rev-vdW-DF2 gives trigonal W2SSeTe2 (space group P3m1) ((0001) plane strained biaxially by +3%) a frequency of the lowest Γ-point optical mode (negative values denote imaginary frequencies) of 22.38 cm⁻¹.
PW91 gives monoclinic RuPtNi2Ge4 (space group Pm) ((001) plane strained biaxially by +2.4%) an electronic density of states near the Fermi level (within about 0.2 eV) of 0.336 states/eV per atom.
PW91 gives VWO5 (space group I4mm) an electronic density of states near the Fermi level (within about 0.2 eV) of 0.315 states/eV per atom.
RPBE gives orthorhombic CsInSeTe (space group Fmmm) (remark: doubtful: it includes the strain energy of another functional's geometry) an E_form of -0.80 eV atom⁻¹.
PBE gives trigonal NbSiC2 (space group P3m1) (under an applied pressure of 8 GPa) (remark: doubtful: the average over energy may be far from the value at the Fermi level itself, and can even change the other way) an electronic density of states near the Fermi level (within about 0.4 eV) of 0.258 states/eV per atom.
r2SCAN+rVV10 gives rhombohedral GaInN2 (space group R-3m) a computed minimum direct band gap of 1.175 eV. When In0.5Ga0.5N (alloy, wurtzite, P63mc) is measured, the band gap is 1.75 eV (film, 295 K, optical absorption).
PBE+U gives orthorhombic HfTiO2S2 (space group Cmmm) (under an applied pressure of 8 GPa) a mean atomic volume of 15.1 Å³ per atom.
r2SCAN+rVV10 predicts that VW3Se4Te4 (space group P3m1) has a mass per unit volume of 8.560 g/cm^3, an average distance from each atom to its closest neighbor of 2.591 Å, an a-axis length of 3.428 Å, a cell parameter along the c axis of 27.23 Å and a V-site bond length averaged over the 6 nearest neighbours of 2.588 Å.